{"compound": "Ba₃Lu₄O₉", "space_group": "No. 146", "system": "+2.4% (10-10) biaxial strain", "method": "r2SCAN", "remark": "doubtful: two programs disagree under PBEsol", "elastic strain energy [meV per atom]": 12.82}
{"compound": "AuLuS₃Sr", "space_group": "No. 63", "method": "PBEsol", "calculated bandgap [eV]": 1.52}
{"compound": "chalcopyrite AlCuS₂", "system": "at 8 GPa", "method": "PBEsol", "volume per atom [A^3/atom]": 16.8, "measured": "AlCuS2 (I-42d) at ambient pressure: volume 18.57 Å³/atom (diffraction)"}
{"compound": "Ca₆HfS₈", "space_group": "No. 225", "method": "PBEsol", "mh* (harmonic average over directions) [mₑ]": 0.601, "Voigt–Reuss–Hill shear modulus [GPa]": 36.67, "E_Hill [GPa]": 89.96, "elastic stiffness c11 [GPa]": 119.5, "elastic stiffness c12 [GPa]": 22.49, "elastic stiffness c44 [GPa]": 30.37}
{"compound": "AlLaPd", "space_group": "No. 187", "method": "r2SCAN", "basal-plane resistivity scaling figure of merit (ρ0λ) [10⁻¹⁶ Ω m²]": 13.02, "ρλ figure of merit for c-axis transport [10⁻¹⁶ Ω m²]": 12.08}
{"compound": "Y2C", "space_group": "P63/mmc", "method": "WC", "remark": "doubtful: it includes the strain energy of another functional's geometry", "E_form [eV/atom]": -0.31}
{"compound": "Cu2HfP2", "space_group": "P-3m1", "method": "PBEsol", "remark": "without LO-TO splitting", "highest phonon wavenumber at q = 0 (without LO–TO splitting) [cm⁻¹]": 357}
{"compound": "Al₂GaInN₅Sc", "space_group": "No. 8", "method": "PET-MAD-S 1.6 (machine-learned potential)", "volume per atom [A^3/atom]": 12.3}
{"compound": "IrLiTe₂", "space_group": "No. 164", "method": "PBEsol", "lowest zone-center optical phonon frequency (negative if imaginary) [cm⁻¹]": 147.9}
{"compound": "Ir₂O₈TaV", "space_group": "No. 71", "method": "HSE06", "electronic density of states near the Fermi level (within about 0.4 eV) [states/eV per atom]": 0.118, "largest local magnetic moment (spin contribution) [μB]": 1.073}
{"compound": "Cd₂Ir", "space_group": "No. 225", "method": "vdW-DF-C09", "electronic density of states near the Fermi level (within about 0.2 eV) [states/eV per atom]": 0.394, "mean carrier speed at the Fermi energy [10⁵ m/s]": 6.468}
{"compound": "ordered Ga₀.₂Sc₀.₈N", "space_group": "No. 87", "method": "SevenNet-l3i5 (machine-learned potential)", "remark": "without LO-TO splitting", "highest phonon wavenumber at q = 0 (without LO–TO splitting) [cm⁻¹]": 571}
{"compound": "Ir₂MgMo", "space_group": "No. 123", "method": "r2SCAN", "Debye temperature ΘD from the average sound velocity [K]": 398.3}
{"compound": "Sr2Au3Ge", "space_group": "R-3m", "system": "-0.75% biaxial strain in the (0001) plane", "method": "LDA", "electronic density of states near the Fermi level (within about 0.2 eV) [states/eV per atom]": 0.420}
{"compound": "Ta₂V₃W", "space_group": "No. 166", "method": "HSE06", "electronic density of states near the Fermi level (within about 0.2 eV) [states/eV per atom]": 0.253}
{"compound": "ordered LaAs₀.₅Sb₀.₅", "space_group": "No. 166", "method": "PET-MAD-S 1.6 (machine-learned potential)", "volume per atom [A^3/atom]": 32.1}
{"compound": "C₂InTi₄Zn", "space_group": "No. 187", "method": "MACE-MPA-0 (machine-learned potential)", "lowest zone-center optical phonon frequency (negative if imaginary) [cm⁻¹]": 68.68}
{"compound": "Co₄MgZr", "space_group": "No. 216", "method": "EAM (force field)", "lowest zone-center optical phonon frequency (negative if imaginary) [cm⁻¹]": 102.2}
{"compound": "NbRh₃", "space_group": "No. 221", "method": "LDA", "electronic density of states near the Fermi level (within about 0.2 eV) [states/eV per atom]": 0.549, "mean carrier speed at the Fermi energy [10⁵ m/s]": 5.395}
{"compound": "Mg3Y", "space_group": "Pm-3m", "method": "PBEsol", "lowest zone-center optical phonon frequency (negative if imaginary) [cm⁻¹]": 160.2}
{"compound": "Ti2RuZn", "space_group": "P4/mmm", "method": "AM05", "electronic density of states near the Fermi level (within about 0.4 eV) [states/eV per atom]": 0.580}
{"compound": "Pb₅Se₂Te₄Zn", "space_group": "No. 156", "method": "PBEsol+U", "volume per atom [A^3/atom]": 38.3}
{"compound": "Al₂AsIn₄Sb₅", "space_group": "No. 156", "method": "LDA", "remark": "doubtful: it includes the strain energy of another functional's geometry", "E_form [eV/atom]": -0.12}
{"compound": "CRhV₂", "space_group": "No. 166", "method": "PBEsol", "lowest zone-center optical phonon frequency (negative if imaginary) [cm⁻¹]": 111.0, "ρab (phonon-limited, 300 K) [μΩ·cm]": 17.00, "phonon contribution to the c-axis resistivity at 300 K [μΩ·cm]": 61.79, "λep": 0.573, "electronic mean free path ℓ at 300 K [nm]": 3.809}
{"compound": "NbSi₆W₂", "space_group": "No. 21", "method": "PET-MAD-S 1.6 (machine-learned potential)", "Voigt–Reuss–Hill shear modulus [GPa]": 150.0, "E_Hill [GPa]": 355.7, "Poisson's ratio (Hill)": 0.186, "vL (polycrystal) [km/s]": 6.754, "polycrystalline transverse sound velocity [km/s]": 4.195, "Debye temperature ΘD from the average sound velocity [K]": 576.5}
{"compound": "BeS₄Zn₃", "space_group": "No. 38", "method": "r2SCAN-L", "mh* (harmonic average over directions) [mₑ]": 0.500}
{"compound": "Ru₂Si", "space_group": "No. 225", "method": "HISS", "lowest zone-center optical phonon frequency (negative if imaginary) [cm⁻¹]": 184.2}
{"compound": "SeV", "space_group": "No. 194", "system": "-1.6% (0001) biaxial strain", "method": "HSE06", "remark": "not the ground state; without LO-TO splitting", "highest phonon wavenumber at q = 0 (without LO–TO splitting) [cm⁻¹]": 264}
{"compound": "HfSn2Se6", "space_group": "C2/m", "method": "LDA", "electronic density of states near the Fermi level (within about 0.2 eV) [states/eV per atom]": 0.135}
{"compound": "Rh3CuNi4", "space_group": "P4/mmm", "system": "on the lattice of Rh3CuAl4", "method": "PBEsol", "electronic density of states near the Fermi level (within about 0.2 eV) [states/eV per atom]": 1.789, "spin polarization around the Fermi energy [%]": -9.64, "largest local magnetic moment (spin contribution) [μB]": 0.507}
{"compound": "Heusler Fe₂MnSi", "system": "uniaxially strained by -1.5% along [001]", "method": "PET-OMat-S (machine-learned potential)", "volume per atom [A^3/atom]": 10.8, "measured": "unstrained Fe2MnSi (Fm-3m): volume 10.92 Å³/atom (diffraction)"}
{"compound": "GeS₂Sc₃", "space_group": "No. 164", "method": "SG4", "electronic density of states near the Fermi level (within about 0.2 eV) [states/eV per atom]": 0.474}